In experiments on HgGa2S4 (I-4), the volume is 22.21 Å³/atom (diffraction). DFT (PBEsol) predicts that defect chalcopyrite HgGa2S4 has a volume of 22.5 Å³/atom.